Simulation summary

formula	space group	case	method	V/N [Å³ per atom]	experiment
MoTi<sub>2</sub>Sb	P4/mmm, No. 123	-	DFT (LDA)	16	-
Zn<sub>3</sub>SeTe<sub>2</sub>	P3m1, No. 156	-	DFT-PBEsol	26	-
GaIn<sub>2</sub>N<sub>3</sub>	P-3m1, No. 164	uniaxial [0001] strain of -1.5%	GFN1-xTB (tight binding)	13	-
MnCu<sub>2</sub>GeS<sub>2</sub>Te<sub>2</sub>	Fmm2, No. 42	-	DFT-PBEsol	22	-
Ga<sub>2</sub>InAgLa	C2, No. 5	-	mBEEF	22	-
Cd3Hg2S5	R3m	-1% uniaxial strain along [0001]	DFT (r2SCAN)	26	-
Mn2PtNi9	P-3m1	-	SOGGA11	12	-
PbZnP<sub>2</sub>	I-42d, No. 122	-	DFT-PBEsol	23	-
ordered InSbTe<sub>0.5</sub>Se<sub>2.5</sub>	Pm, No. 6	-	HSE06+D3(BJ)	26	-
Sc<sub>3</sub>GeSe<sub>2</sub>	Immm, No. 71	-	rSCAN	21	-
PtV<sub>2</sub>	Fmmm, No. 69	-	PET-OMat-S (machine-learned potential)	14	-
ZnPdAu6	I4/mmm	-	HSEsol	16	-
wurtzite BeO	P63mc	at 4 GPa	PET-OMat-S+D3(BJ) (machine-learned potential)	7	BeO (P63mc) at ambient pressure: volume 6.90 Å³/atom (diffraction)
Ti6Ga2C	P4/mmm	-	hybrid DFT (HSE06)	15	-
Ga4TeSeS2	Cm	-	PET-OMat-S+D3(BJ) (machine-learned potential)	25	-
Si<sub>3</sub>C	Pmn2<sub>1</sub>, No. 31	-1.5% isotropic strain within the (100) plane	AM05	14	-
ilmenite-type MnNaCl<sub>3</sub>	-	+1.5% isotropic strain within the (11-20) plane	hybrid DFT (HSE06)	24	unstrained MnNaCl3 (R-3): volume 23.36 Å³/atom (diffraction)
Ga<sub>2</sub>NAs	P3m1, No. 156	-1% isotropic strain within the (0001) plane	PET-MAD-S 1.6 (machine-learned potential)	16	-
ordered Na<sub>1.5</sub>Li<sub>0.5</sub>SrSe<sub>2</sub>	Cm, No. 8	-	PET-MAD-S 1.6 (machine-learned potential)	27	-
ZnHg<sub>2</sub>SeTe<sub>2</sub>	Imm2, No. 44	P = 1.5 GPa	Stillinger-Weber (force field)	29	-
PtMnBr<sub>6</sub>	R-3, No. 148	-	DFT (r2SCAN)	26	-
W<sub>3</sub>Mo<sub>2</sub>Ta	P4/mmm, No. 123	-	MACE-MPA-0 (machine-learned potential)	16	-
NiCo<sub>2</sub>W	P4/mmm, No. 123	-	SOGGA	11	-
Bi<sub>2</sub>Si<sub>2</sub>O<sub>7</sub>	C2/m, No. 12	P = 12 GPa	MACE-MPA-0 (machine-learned potential)	12	-
Zn<sub>2</sub>KBO<sub>3</sub>Cl<sub>2</sub>	R32, No. 155	-	PBE0	21	-
M-type LuTaO4	C2/c	-	optB88-vdW	12	LuTaO4 (P2/c): volume 11.92 Å³/atom (diffraction)
ordered Ga<sub>0.75</sub>Al<sub>0.25</sub>P<sub>0.5</sub>As<sub>0.5</sub>	Pmm2, No. 25	-	DFT-PBEsol	21	-
ZnTi<sub>2</sub>N MAX phase	-	-1% isotropic strain within the (0001) plane	r²SCAN+rVV10	13	-
Mg<sub>5</sub>CaN<sub>4</sub>	C2, No. 5	-	DFT (r2SCAN)	13	-
SrGeBr<sub>6</sub>	Fm-3m, No. 225	-	BEEF-vdW	44	-
ZrNiGe	Pnma	-	PET-MAD-S 1.6 (machine-learned potential)	16	-
Pb5Se4Te	R-3m	+2% biaxial strain in the (0001) plane	DFT (LDA)	29	-